{"compound": "Zr5Ir3", "space_group": "P63/mcm, #193", "system": "V_Zr[0] defect, 4d position, fractional coordinates 1/3, 2/3, 0, zirconium-rich environment", "method": "r2SCAN", "defect formation energy [eV]": 1.4}
{"compound": "zincite (zinc oxide)", "system": "(10-10) surface plane, terminated by ZnO over ZnO, from the bulk band edges", "method": "r2SCAN", "VBM depth below vacuum [eV]": 6.2, "experiment": "ionisation energy = 7.82 eV ((10-10) face)"}
{"compound": "Co2Ni3Cu(100) surface", "space_group": "P4/mmm, #123", "system": "terminated by half a layer of Co2Cu over 3 Ni", "method": "r2SCAN", "E_vac − EF [eV]": 4.4}
{"compound": "BaAg2PdF6", "space_group": "C2/m, #12", "system": "Sr_Ag defect, optimal growth conditions for forming the defect", "method": "r2SCAN with HSE06 band edges", "remark": "further charges may be stable", "formation energy at the VBM for charge state +1 [eV]": -0.05, "formation energy at the VBM for charge state 0 [eV]": 1.71}
{"compound": "Ca4Nb2O9", "space_group": "P21/c, #14", "system": "V_O defect, reduced coordinates (0.15, 0.67, 0.6), position 4e", "method": "HSE06", "remark": "further charges may be stable; By its imaginary polar vibration the perfect crystal would distort at 0 K, and these numbers are for the undistorted form", "E(2+/+) - E_VBM [eV]": 4.03, "E_CBM - E(2+/+) [eV]": 0.57}
{"compound": "c-Zr3N4", "space_group": "I-43d", "system": "O on N's site", "method": "r2SCAN with HSE06 band edges", "E(+/0) - E_VBM [eV]": 1.56, "E_CBM - E(+/0) [eV]": 0.00}
{"compound": "skutterudite Co2Ge3S3", "space_group": "R-3, #148", "system": "V_Ge defect, Wyckoff site 18f, x = 0.01, y = 0.84, z = 0.34", "method": "r2SCAN with HSE06 band edges", "remark": "further charges may be stable", "no. of unpaired electrons for defect charge -1": 3, "no. of unpaired electrons for defect charge -2": 2, "no. of unpaired electrons for defect charge -3": 1}
{"compound": "MgZn2Se3", "space_group": "Cc, #9", "system": "Fe_Mg defect, optimal growth conditions for forming the defect", "method": "r2SCAN with HSE06 band edges", "formation energy at the VBM for charge state +1 [eV]": -0.63, "formation energy at the VBM for charge state 0 [eV]": 0.33, "formation energy at the VBM for charge state -1 [eV]": 3.00}